{"formula": "Ta4SnC2As", "sg": "P-6m2, #187", "xc": "rev-vdW-DF2", "volume [Å³/atom]": 15.1}
{"formula": "Mo-Ni-Zn compound MoNi3Zn2", "sg": "P4/mmm, #123", "xc": "mBEEF", "volume [Å³/atom]": 11.9}
{"formula": "In4GaP2Sb3", "sg": "R3m", "case": "+0.8% biaxial strain in the (0001) plane", "xc": "PBE0-1/3", "volume [Å³/atom]": 29.8}
{"formula": "NiS2", "sg": "P-3m1", "xc": "r2SCAN+D3(BJ)", "volume [Å³/atom]": 15.5, "measured": "NiS2 (Pa-3): volume = 15.32 Å³/atom (295 K, diffraction)"}
{"formula": "Ba2STe", "sg": "P4/mmm, #123", "xc": "DFT-PBEsol", "volume [Å³/atom]": 37.3}
{"formula": "Ti3Zn2Ga", "sg": "P4/mmm", "case": "+0.75% biaxial strain in the (001) plane", "xc": "DFT-PBEsol", "volume [Å³/atom]": 15.0}
{"formula": "cadmium zinc sulfide CdZn3S4", "sg": "Amm2, #38", "case": "(001) biaxial strain, ε = -0.8%", "xc": "DFT-PBEsol", "volume [Å³/atom]": 20.4}
{"formula": "V-Rh-Zn compound VRhZn", "sg": "P4/nmm, #129", "case": "(001) biaxial strain, ε = -2%", "xc": "DFT-PBEsol", "volume [Å³/atom]": 13.0}